DFT results

r2SCANh predicts that hexagonal CsZnAs (cesium zinc arsenide) [P-6m2, hexagonal] has a calculated band gap E_g of 1.2 eV.
DD-RSH-CAM predicts that RbMgH2F [P4/mmm] (+2.25% uniaxial strain along [110]) has a calculated band gap E_g of 5.4 eV.
DFT-HSE06 predicts that hexagonal intermetallic Fe5Co [P-62m, hexagonal] has a calculated band gap E_g of 0.0 eV.
HISS gives tetragonal intermetallic Y3PtAg2 [P4/mmm, tetragonal] a calculated band gap E_g of 0.0 eV.
DFT-HSE06 gives cubic Pt3InC (platinum indium carbide) [Pm-3m, cubic] a calculated band gap E_g of 0.0 eV.
TM gives tetragonal Sc2Sb (scandium antimonide) [P4/nmm, tetragonal] a calculated band gap E_g of 0.0 eV.
DFT-r2SCAN gives rhombohedral GaSb (gallium antimonide) [R-3m, rhombohedral] a calculated band gap E_g of 0.3 eV. Measurements on GaSb (sphalerite, F-43m) find a band gap of 0.72 eV.
DFT-HSE06 gives cubic PbTiO3 a calculated band gap E_g of 2.7 eV.
r2SCAN+D3(BJ) predicts that cubic Mg6TiO8 (magnesium titanium oxide) [Fm-3m, cubic] has a calculated band gap E_g of 4.1 eV.
DFT-HSE06 predicts that tetragonal AlSb (aluminum antimonide) [P42/mnm, tetragonal] (uniaxial [110] strain of -0.5%) has a calculated band gap E_g of 1.3 eV. Measurements on unstrained AlSb (F-43m) find a band gap of 1.6 eV.
DFT-HSE06 gives rhombohedral HfNb2C2 (hafnium niobium carbide) [R-3m, rhombohedral] a calculated band gap E_g of 0.0 eV.
PBEsol+DMFT predicts that orthorhombic intermetallic MoPt2 [Immm, orthorhombic] has a calculated band gap E_g of 0.0 eV.
MS1 predicts that tetragonal KNa2BN2 [I4/mmm, tetragonal] has a calculated band gap E_g of 2.4 eV.
BEEF-vdW gives trigonal W2TiSiC4 [P3m1, trigonal] (biaxial ε_∥ = -1%, (0001) plane) a calculated band gap E_g of 0.0 eV.
ωB97X predicts that triclinic NBrCl [P-1, triclinic] has a calculated band gap E_g of 8.2 eV.
DFT-HSE06 predicts that monoclinic LaLuNb2O8 (lanthanum lutetium niobium oxide) [Cm, monoclinic] (+2% biaxial (001) strain at constant perpendicular cell length) has a calculated band gap E_g of 4.2 eV.
HSE06+D3 gives rhombohedral TiF2 (titanium fluoride) [R3m, rhombohedral] a calculated band gap E_g of 2.2 eV.
r2SCAN+rVV10 gives BaSrSb2O4Cl2 [Amm2] a calculated band gap E_g of 3.4 eV.
AM05+U gives orthorhombic ZnSiO3 [Amm2, orthorhombic] (with the lattice vectors of ZnGeO3) a calculated band gap E_g of 3.1 eV.
GW (G₀W₀@r2SCAN) gives monoclinic AgP2 (silver phosphide) [P21/c, monoclinic] (biaxial ε_∥ = +1%, (100) plane) a calculated band gap E_g of 1.1 eV.
DFT-PBEsol gives MgCd2HgSe4 [P3m1] (on the lattice of MgCd2HgS4) a calculated band gap E_g of 0.5 eV.
DFT-HSE06 predicts that tetragonal ordered GaP0.25As0.5Sb0.25 [I-4, tetragonal] has a calculated band gap E_g of 1.2 eV.
HISS+SOC predicts that monoclinic intermetallic W4Nb3Mo [Cm, monoclinic] (biaxial ε_∥ = +1.5%, (001) plane) has a calculated band gap E_g of 0.0 eV.
rSCAN predicts that L12 TiNi3 has a calculated band gap E_g of 0.0 eV.